Simulation summary

AgCuIn2Se4 (I-4) was studied in hybrid DFT (HSE06), where its calculated least direct gap equals 0.82 eV. As measured, AgCuIn2Se4 (alloy, I-42d) has a band gap of 1.09 eV (film, 300 K, optical transmission).
R-phase FeBiO<sub>3</sub> (gap: G0W0, wavelength: 193, thickness: 500) was studied in r2SCAN with independent particles and G0W0's gap, at long wavelengths, where its long-wave refractive index by independent particles equals 2.57 and its long-wave birefringence by independent particles equals 0.123. In experiments on it, the size of the birefringence is 0.34 (at 550 nm, optically negative, 297 K, retardation measured on an oblique cut). In experiments on FeBiO3 (R3c), the refractive index is 2.91 (at 1550 nm, 298 K, polycrystalline film, graded-index model, spectroscopic ellipsometry).